BaSnS2 (C2/c) by r2SCAN+rVV10 (remark: the crystal is unstable) => reaction energy for loss of solid sulfur 1.04 eV per S atom
GaCrWO6 (P42nm) by r2SCAN+U => ΔH_f -2.23 eV/atom
LiBiO2 (Ibam) by r2SCAN+D3 => ΔH_f -1.64 eV/atom
CaY2ZrO6 (Ibca) by hybrid DFT (HSE06) => calculated electronic band gap 5.32 eV
LaFeOsO6 (R3) by the learned potential PET-OMATPES, at its own relaxed structure and not DFT's => MLIP-relaxed volume 12.66 Å^3/atom, ML-potential energy of formation for structures optimised with the same potential -1.889 eV/atom, ΔE_MLIP vs. competing phases (all phases MLIP-relaxed) 74 meV atom⁻¹
Hf2CO (R-3m) by DFT (r2SCAN) => magnetic moment per atom 0.00 μB/atom
Th3Sn2C (P4/mbm), no spin by DFT (r2SCAN) => incompressibility 93 GPa
Sr3Co2O6 (Imm2) by r2SCAN+U => maximum local magnetic moment 2.76 Bohr magnetons, magnetisation μ_0M 0.00 T, energy by which FM order is favored over the best competing order -225 meV per magnetic atom; vs lab value: Sr3Co2O6 (R-3c): saturation moment per atom 0.4091 μB (powder, in a saturating field, SQUID magnetometry)
AlNb3O6 (R-3c), no spin by DFT (r2SCAN) => cell volume per atom 10.9 Å^3/atom
RhReO2Cl4 (C2/m) by DFT-PBE => magnetic moment per atom 0.00 μB/atom
Sr2FeWO6 (P4cc) by r2SCAN+U => cell volume per atom 12.9 Å^3/atom; vs lab value: Sr2FeWO6 (P21/c): volume 12.57 Å³/atom (diffraction)
Cs2MgVCl6 (P-3m1) by r2SCAN+rVV10 => mass density 3.39 g/cm^3, formation energy with respect to competing phases 9 meV atom⁻¹, cohesive energy per atom 3.83 eV/atom